DFT results

With HSE06+D3(BJ), we obtain for AgF2 (#64) ((010) biaxial strain, ε = +1%) a theoretical band gap of 0.0 eV. Measurements on unstrained AgF2 (alpha-AgF2, Pbca) find a band gap of 2.2 eV (ceramic, spectroscopic ellipsometry). Calculations on ZrSi6CGe6 (#160) with MACE-MPA-0 (machine-learned potential) (remark: without LO-TO splitting) yield a highest zone-center phonon frequency of 502 cm⁻¹. Calculations on Ta2LaKO6 (#225) with AM05 yield a density of states within about 0.2 eV of the Fermi level of 0.292 states/eV per atom. Calculations on CuAgBaSb2 (#129) with HSE12 yield a theoretical band gap of 0.0 eV. Calculations on PtTa (#221) with DFT (LDA) (remark: doubtful: the cell is unstable against strain in DFT) yield an elastic constant C11 of 129.7 GPa, an elastic constant C12 of 332.3 GPa and an elastic constant C44 of 39.27 GPa. With SevenNet-l3i5 (machine-learned potential), we obtain for AuCuY2Mg3 (#5) (ordered, space group C2) a bulk modulus of 45 GPa. Calculations on CoRh2Pd2 (I4/mmm) (on the lattice of CoPt2Pd2) with DFT (r2SCAN) yield a theoretical band gap of 0.0 eV. Calculations on CoTeCl (P21/m) with r²SCAN+rVV10 yield a theoretical smallest direct gap of 1.023 eV. With B3PW91, we obtain for SiNH6F (#160) a theoretical smallest direct gap of 7.092 eV and a median energy of the optical transitions of 12.57 eV. With DFT (r2SCAN), we obtain for ZnP2 (Pna21) (at 10 GPa) a mean electron effective mass of 0.45 electron masses. With DFT (LDA), we obtain for Al5AuNi2 (#3) a density of states within about 0.2 eV of the Fermi level of 0.316 states/eV per atom. With hybrid DFT (HSE06), we obtain for ZrSrO3 (#62) ((100) biaxial strain, ε = +3%) a longest distance from Sr to its first shell of neighbours of 2.967 Å and a strain normal to the (100) plane of -2.242 %.